Computed values

GFN1-xTB (tight binding) predicts that monoclinic Nb1 O8 Ti3 in #10 ((010) plane strained biaxially by -1%) has a computed energy gap of 0.00 eV.
MACE-MPA-0+D3(BJ) (machine-learned potential) gives rhombohedral Al2 As1 P1 in #160 a G_Hill of 38.15 GPa, an E_VRH of 101.1 GPa, a c11 of 156.3 GPa, a c12 of 69.63 GPa, a c13 of 61.27 GPa and a c33 of 168.3 GPa.
EAM (force field) predicts that hexagonal Co6 Mo1 Ti1 in #187 has a c11 of 159.9 GPa, a c12 of 211.5 GPa, a c13 of 96.97 GPa, a c33 of 278.1 GPa and a c44 of 41.64 GPa.
GGA-PBEsol predicts that monoclinic Hf4 Mg1 Pt1 in #12 has a density of states within about 0.2 eV of the Fermi energy of 0.648 states/eV per atom.
GGA-PBE gives a 2D sheet of In1 Te1 (with the lattice vectors of InSe) a lowest zone-center optical phonon frequency (negative if imaginary) of 28.29 cm-1.
SCAN predicts that diamond cubic Si in #227 has a V/N of 20.1 Å³ per atom. Experiment gives it a volume of 20.02 Å³/atom (diffraction).
GGA-PBEsol gives orthorhombic As1 Ga1 In1 Sb1 in #25 (+2.4% biaxial strain in (100), no Poisson relaxation) an average nearest-neighbor distance ⟨dNN⟩ of 2.623 Å, a shortest In nearest-neighbour distance of 2.698 Å and a longest In bond length in the first coordination shell of 2.813 Å.
PBE+D3(BJ) gives monoclinic Se7 Ta2 Te1 W2 in #6 a density of states within about 0.4 eV of the Fermi energy of 0.459 states/eV per atom.
GGA-PBEsol predicts that hexagonal Ge1 Ta1 in #194 has a density of states within about 0.2 eV of the Fermi energy of 0.803 states/eV per atom and an average band velocity magnitude at EF of 4.076 10⁵ m/s.
WC predicts that Fe3Sn in Fm-3m has a density of states within about 0.2 eV of the Fermi energy of 0.852 states/eV per atom, an average band velocity magnitude at EF of 3.306 10⁵ m/s, a spin polarization near EF of -31.61 % and a largest local magnetic moment (spin contribution) of 2.535 Bohr magnetons. In the lab, Fe3Sn (P63/mmc) shows an ordered moment of 2.2 μB (for Fe, saturation magnetisation).
GGA-PBE gives hexagonal Mo1 N2 Nb1 in #194 (remark: doubtful: it includes the strain energy of another functional's geometry) a formation energy of -0.69 eV per atom.
PET-OMat-S (machine-learned potential) gives trigonal Al1 Ga1 P2 in #156 a V/N of 20.9 Å³ per atom.
r²SCAN+D3(BJ) predicts that tetragonal F4 Sn1 in #139 has a computed lowest direct bandgap of 4.568 eV.
HSE06@PBE predicts that orthorhombic O5 Ta2 in #65 has a computed energy gap of 4.01 eV. Experiment gives O5 Ta2 (phase not stated) a band gap of 3.9 eV.
PET-OMAD-S (machine-learned potential) predicts that trigonal C2 Hf1 N1 Ti2 in #164 has a G_Hill of 176.3 GPa, an E_VRH of 427.2 GPa, a c11 of 475.1 GPa, a c12 of 128.8 GPa, a c13 of 140.9 GPa and a c33 of 450.2 GPa.
GGA-PBEsol predicts that tetragonal Al1 Cu2 Ga1 S4 in #82 has a unit-cell edge length a of 5.272 Å, a length of lattice vector c of 10.47 Å, a D_calc of 4.019 g/cm³ and an average nearest-neighbor distance ⟨dNN⟩ of 2.273 Å.